Simulation summary

- SrPb2Te3 (space group P-3m1), on the lattice of SrCa2Te3: hybrid DFT (HSE06) optical absorption threshold at 10 per micron 2.306 eV, reflectance at 589 nm 41.02 %, index of refraction n for 589 nm light 4.556, k (589 nm) 0.168, index of refraction n for 193 nm light 0.855, k (193 nm) 1.563
- PtRu2Zr3 (space group P4/mmm, tetragonal), +3% biaxial strain in the (001) plane: LAK electronic density of states near the Fermi level (within about 0.2 eV) 0.798 states/eV per atom
- GaGeS3 (space group P-31m, trigonal): HSE06+D3(BJ) mean atomic volume 20 Å³ per atom
- BeGePSb (space group Cc, monoclinic): PET-MAD-S 1.6 (machine-learned potential) (remark: without LO-TO splitting) ω_max(Γ) 584 cm⁻¹
- Pt3Fe2Mo (space group P4/mmm, tetragonal), -2.4% biaxial strain in the (001) plane: MACE-MPA-0 (machine-learned potential) mean atomic volume 14 Å³ per atom
- HgK4P2 (space group R-3m, rhombohedral), +0.5% biaxial strain in the (11-20) plane: HSE06@PBE calculated band gap Eg 1.6 eV
- Co3ZrTi2 (space group P4/mmm, tetragonal): DFT (r2SCAN) mean atomic volume 14 Å³ per atom
- SnPb3Se4 (space group C2/m, monoclinic), at 1 GPa: PBE0 calculated smallest direct gap 0.885 eV
- ordered Sn0.5Ge0.125Si0.375 (space group P3m1, trigonal), at 2 GPa: DFT (r2SCAN) mean atomic volume 26 Å³ per atom
- VAgLiF6 (space group P312, trigonal): hybrid DFT (HSE06) (remark: doubtful: the run may have ended in a false, metastable or unconverged electronic or spin state) calculated band gap Eg 0.0 eV
- TiO2 (space group P63/mmc, hexagonal): PBEsol+U mean atomic volume 25 Å³ per atom; vs expt.: TiO2 (P42/mnm): volume 10.41 Å³/atom (diffraction)
- PdMnSeS3 (space group Cm, monoclinic), -0.8% uniaxial strain along [010]: PBEsol+DMFT largest long-lived d-shell local moment in the paramagnetic state 3.196 μ_B, largest equal-time local magnetic moment of any d shell 3.433 μ_B